crystal & symmetry & system & expt. & functional & remark & result \\
\hline
Mo4W2Ta3 & P-3m1 & - & - & optB88-vdW & - & density of states within about 0.4 eV of the Fermi energy 0.494 states/eV per atom \\
In3Zr2Sc & Cmmm & (100) surface plane, 13.2 Å thin film & - & DFT (PBEsol) & - & γ_surf 1.31 J/m² \\
AgCaBa4 & P4/mmm & - & - & PET-OMAD-S (machine-learned potential) & - & V/N 46.4 Å³/atom \\
MgWRh2 & P4/mmm & (110) surface, 8.1 Å film & - & HISS & doubtful: it includes the strain energy of another functional's geometry & γ_surf 2.12 J/m² \\
HfTiSe4 & Imma & neutral Ti-on-Hf antisite, 24-atom cell & - & DFT (PBEsol) & - & theoretical occupied-unoccupied gap 0.000 eV \\
MgY3Ni8 & Cm & neutral Ni vacancy (site 2 of 4), 36-atom cell & - & BEEF-vdW & - & density of states within about 0.4 eV of the Fermi energy 0.783 states/eV per atom \\
ZnTiMg & P4/nmm & Ca substituting for Mg (CaMg), 1 out of 8 & - & PET-OMat-S (machine-learned potential) & - & ΔE_sub 0.26 eV \\
La5Pb3Sb & P63/mcm & Sn substituting for Pb, 16.7% Sn & - & r2SCAN meta-GGA & - & density of states within about 0.4 eV of the Fermi energy 0.669 states/eV per atom \\
Cu2HgGeS3Se & Cm & - & - & HISS & - & theoretical minimum direct band gap 1.469 eV; harmonic average of the effective mass of holes over crystal directions 0.373 m₀ \\
Pb4GeTe5 & R-3m & (11-20) surface plane, 8.9 Å thin film & - & r2SCAN meta-GGA & - & theoretical minimum direct band gap 1.086 eV \\
Zr3Co2Au & P4/mmm & neutral Zr vacancy (13-fold site), 24-atom cell, from the pure elements & - & DFT (PBEsol) & - & E_form 2.20 eV \\
Zn3RuHf4 & P4/mmm & - & - & DFT (PBEsol) & - & bulk modulus B0 144 GPa \\
CdBa2TeO6 & Fm-3m & (110) surface plane, 11.8 Å thin film & bulk CdBa2TeO6 (I4/m): band gap = 3.3 eV (powder, diffuse reflectance) & r2SCAN+D3(BJ)-ATM & - & theoretical minimum direct band gap 1.490 eV \\
CuHf4Si & P4/mcc & Y substituting for Hf (YHf), 1 out of 16 & - & DFT (PBEsol) & - & ΔE_sub 0.73 eV \\
Pd5SnSe & P4/mmm & neutral Pd vacancy (11-fold site), 28-atom cell, from the pure elements & - & HSE06 hybrid DFT & doubtful: it includes the strain energy of another functional's geometry & E_form 0.71 eV \\
CoHfGe & P4/nmm & Si substituting for Ge (SiGe), 1 out of 8 & - & SCAN & - & density of states within about 0.4 eV of the Fermi energy 0.583 states/eV per atom \\
SrZn5 & P6/mmm & K substituting for Sr, 1 in 6 & - & HSEsol & - & density of states within about 0.4 eV of the Fermi energy 0.333 states/eV per atom \\
FeRuSi & Cmcm & - & - & r2SCAN meta-GGA & - & net spin moment 0.92 μB/atom \\
InPdTi & P-62m & (10-10) surface plane, 11.0 Å thin film & - & HSE06 hybrid DFT & doubtful: it includes the strain energy of another functional's geometry & γ_surf 1.49 J/m² \\
Ag2AsS3 & Imm2 & - & - & r2SCAN meta-GGA & - & unit-cell parameter a 4.360 Å; b lattice parameter 11.47 Å; c lattice constant 5.422 Å; ρ_calc 4.740 g/cm^3; average nearest-neighbor distance 2.348 Å; shortest interatomic contact 2.212 Å \\
Nb2ZrC2 & Immm & - & - & PET-OMAD-S (machine-learned potential) & - & V/N 13.8 Å³/atom \\
TiMgLi2O4 & I-4m2 & - & - & HSEsol & - & theoretical minimum direct band gap 3.507 eV \\
RuO2 & C2/m & (100) surface plane, 13.8 Å thin film & - & r2SCAN meta-GGA & - & density of states within about 0.2 eV of the Fermi energy 0.556 states/eV per atom \\
Ta2Nb2Se3S3 & Pm & - & - & HSE06 hybrid DFT & - & E_f -1.05 eV per atom \\